Q: What does HSE06 give for orthorhombic VNb$_{3}$O$_{8}$ (space group Cmmm)?
A: The calculated band-gap energy is 0.00 eV.

Task: estimate the PBE0@PBE result for hexagonal ordered Ge$_{0.5}$Si$_{0.5}$C (space group P-6m2) (P-6m2 ordering, 0% unlike pairs).
Answer: calculated band-gap energy 2.83 eV

Task: estimate the PBE result for tetragonal ordered Cs$_{0.5}$Rb$_{0.5}$Br (space group P4/mmm) (lattice fixed to that of CsRbCl$_{2}$).
Answer: calculated band-gap energy 4.64 eV

Q: What does PBE give for orthorhombic CoFeMn (space group Fmm2)?
A: The calculated band-gap energy is 0.00 eV.

In experiments on LaCoAsO (P4/nmm) at ambient pressure, the band gap is 0 eV (metallic, no gap).
Q: What does LDA give for LaCoAsO (space group P4/nmm) (at 4 GPa)?
A: The calculated band-gap energy is 0.00 eV.

Q: What does HSE06@PBE give for monoclinic Mo$_{4}$SSe$_{3}$Te$_{4}$ (space group Pm) (ε_[010] = -1.6%, uniaxial)?
A: The calculated band-gap energy is 0.86 eV.

Experiment gives unstrained FeP2 (C18, Pnnm) a band gap of 0.4 eV.
Task: estimate the GW (G₀W₀@PBE) result for marcasite-type FeP$_{2}$ ((001) plane strained biaxially by +3%).
Answer: calculated band-gap energy 0.35 eV

Q: What does optB86b-vdW give for tetragonal SnZnS$_{2}$ (space group P4mm)?
A: The calculated band-gap energy is 0.00 eV.